At the r2SCAN level, TlAuI2 (C2/m) (+0.5% uniaxial strain along [001]) shows a calculated lowest direct bandgap of 2.483 eV.
At the LDA level, cinnabar HgTe shows a calculated lowest direct bandgap of 0.515 eV. Experiment gives HgTe (F-43m) a band gap of 0.0 eV (300 K).
At the HSEsol level, ScNbO$_{4}$ (Cmc2$_{1}$) ((001) biaxial strain, ε$_{∥}$ = +2.4%, ε$_{⊥}$ = 0) shows a calculated lowest direct bandgap of 4.351 eV, an elastic strain energy of 14.29 meV/atom and a mean in-plane stress (negative in compression) of 7.454 GPa. In experiments on unstrained ScNbO4 (monoclinic wolframite-type, P2/c), the band gap is 4.8 eV (powder, UV-vis diffuse reflectance).
At the PBEsol level, Ga$_{3}$GeCN$_{3}$ (Pm) (under 3 GPa) shows a calculated lowest direct bandgap of 2.111 eV.
At the HSEsol level, Zn3PbTeSSe2 (Cm) shows a calculated lowest direct bandgap of 2.393 eV.
According to HSE03, AgInS$_{2}$O$_{8}$ (C2/m) has a calculated lowest direct bandgap of 4.489 eV.
According to TPSSh, InAlSb$_{2}$ (P$\bar{4}$m2) ((001) biaxial strain, ε$_{∥}$ = +2%, ε$_{⊥}$ = 0) has a calculated lowest direct bandgap of 0.914 eV.
According to LDA, ZrTiTe$_{4}$Br$_{4}$ (C2) (remark: doubtful: the gap is so narrow that the bands may be crossed or inverted) has a calculated lowest direct bandgap of 0.173 eV.
At the PBEsol level, SnZrSi$_{2}$O$_{7}$ (C2) shows a calculated lowest direct bandgap of 3.126 eV.
At the HSE06+D3(BJ) level, CdI2-type NiO$_{2}$ shows a calculated lowest direct bandgap of 2.579 eV.
At the HISS level, Ba$_{2}$LuAuO$_{6}$ (Fm$\bar{3}$m) shows a calculated lowest direct bandgap of 3.986 eV.
According to QSGW, double perovskite Sr2AlTaO6 (Fm-3m) has a calculated lowest direct bandgap of 6.600 eV.